Computed values

compound & space group & theory & bulk modulus [GPa] & lab value \\
\hline
MnFe$_{5}$Co$_{6}$ & Immm & r2SCAN & 200 & - \\
Nb$_{3}$Te$_{4}$ & P6$_{3}$/m & r2SCAN & 62 & bulk modulus = 70 GPa (synchrotron powder X-ray diffraction in a diamond anvil cell) \\